First-principles data

compound, symmetry, method, remark, result, experimental value
manganese dioxide (MnO₂), #227, PBEsol+SOC, not the ground state, largest local magnetic moment (spin contribution) 2.808 μB; maximum absolute local orbital moment 0.016 μB, MnO2 (P42/mnm): ordered moment 2.34 μB (for Mn)
cubic antiperovskite Ca₃SnO, -, revTPSS, doubtful: it includes the strain energy of another functional's geometry, E_f -1.7 eV per atom, -